Computed values

At the PBE level, NaFe4Sb12 skutterudite shows a maximum atomic magnetic moment μ_max of 0.83 μB, a spontaneous magnetization of 0.09 T, a Fermi-level spin polarization magnitude of 99 % and a FM stabilisation energy against the most favourable competing order of 18 meV per magnetic atom. Experimentally, it has an ordered moment of 0.25 μB (for Fe).

According to r2SCAN, CaH(NH2) [I41md] has a calculated band gap of 4.56 eV.

At the r2SCAN+rVV10 level, Rb2CdO2 [Pbcn] shows a bulk elastic modulus of 46 GPa.

At the r2SCAN level, Lu3Zn4 [I4/mmm] shows a ρ_calc of 9.45 g cm⁻³, an atomization energy per atom of 3.00 eV per atom and a D(EF) of 0.41 per eV per atom.

According to HSE06, KAgBi2O4 [C2/m] has a calculated lowest direct bandgap of 3.31 eV.

According to PBE, InTeBr [P21/c] has a ρ_calc of 4.39 g cm⁻³, an energy relative to the most stable decomposition products of -33 meV atom⁻¹ and an atomization energy per atom of 2.62 eV per atom.

At the PBE level, NiMoF6 [R-3] shows a calculated band gap of 0.14 eV.

At the r2SCAN level, Y4Pd3 [I-43d] shows a volume per atom of 24.1 Å3/atom.